Calculated properties

[r2SCAN] intermetallic W₂FePd (P-1, No. 2): formation energy per atom = -0.03 eV/atom
[r2SCAN] L12 Ti₃Al: formation energy per atom = -0.27 eV/atom; vs experiment: Ti3Al (P63/mmc): formation enthalpy = -100 kJ/mol
[r2SCAN] intermetallic Gd₃Ni₂Pb (P-3m1, No. 164): formation energy per atom = -0.31 eV/atom
[r2SCAN] strontium tin oxide (SrSnO) (P2₁/m, No. 11): formation energy per atom = -1.92 eV/atom
[r2SCAN] Y2ZnGeO6 (P-1): formation energy per atom = -2.82 eV/atom
[r2SCAN] InGe₃N₅ (Pm, No. 6): formation energy per atom = -0.10 eV/atom
[r2SCAN] potassium thallium gallium oxide (K₂TlGaO₄) (I-4, No. 82): formation energy per atom = -1.56 eV/atom
[r²SCAN+U] MnSi2B2O8 (P21/c): formation energy per atom = -2.77 eV/atom
[r²SCAN+rVV10] Pt4CuSb3 (R-3m): formation energy per atom = -0.35 eV/atom
[r2SCAN] Ba₉B₆₀O₂₀ (C2, No. 5): formation energy per atom = -1.29 eV/atom
[r²SCAN+rVV10] yttrium niobium sulfide (Y₂NbS₅) (P1, No. 1): formation energy per atom = -1.93 eV/atom
[r²SCAN+rVV10] TiRh3Bi12 (R-3): formation energy per atom = -0.09 eV/atom
[r2SCAN] Ge₂ReO₆ (P-31m, No. 162): formation energy per atom = -1.65 eV/atom
[r2SCAN] ScMo2Re2C4 (P-3m1): formation energy per atom = -0.25 eV/atom
[r2SCAN] WFe7C (I-4m2): formation energy per atom = 0.19 eV/atom
[r2SCAN] vanadium copper silicide (VCuSi) (Pnma, No. 62): formation energy per atom = -0.32 eV/atom
[r²SCAN+U] ZnMnGeO₄ (Pnma, No. 62): formation energy per atom = -1.90 eV/atom
[r²SCAN+rVV10] Ba₂Hg₆ScCr₃Os₄O₂₄ (R-3, No. 148): formation energy per atom = -1.57 eV/atom
[r2SCAN] niobium silicide (Nb₄Si) (R-3, No. 148), without spin polarization: formation energy per atom = -0.35 eV/atom
[r2SCAN] tantalum zinc nitride (Ta₂Zn₄N) (P2/m, No. 10): formation energy per atom = -0.38 eV/atom
[r2SCAN] intermetallic HfSn₃ (Pmma, No. 51): formation energy per atom = -0.16 eV/atom
[r2SCAN] PdGa2O5 (C2/c): formation energy per atom = -1.45 eV/atom
[r²SCAN+rVV10] Ge₅Se₄S (Pnma, No. 62): formation energy per atom = -0.24 eV/atom
[r²SCAN+rVV10] La2ZnNiS5 (Cmc21): formation energy per atom = -1.69 eV/atom